Computed values

At the hybrid DFT (HSE06) level, Ba3Sr3Pb2SbGe3 (C2) (+2% biaxial strain in the (010) plane, other dimensions held) shows a density of states within about 0.4 eV of the Fermi level of 0.443 states/eV per atom. According to r²SCAN-L, Bi3SbS3 (P21/m) (+2% biaxial strain in the (100) plane, other dimensions held) has a theoretical smallest direct gap of 0.822 eV. At the WC level, Li3N (trilithium nitride) (Pm-3m) shows a volume of 15.0 Å³/atom. Experiment gives Li3N (P6/mmm) a volume of 11.36 Å³/atom (diffraction). According to hybrid DFT (HSE06), Ag4Mg5Al (P4/mmm) has a density of states within about 0.2 eV of the Fermi level of 0.255 states/eV per atom.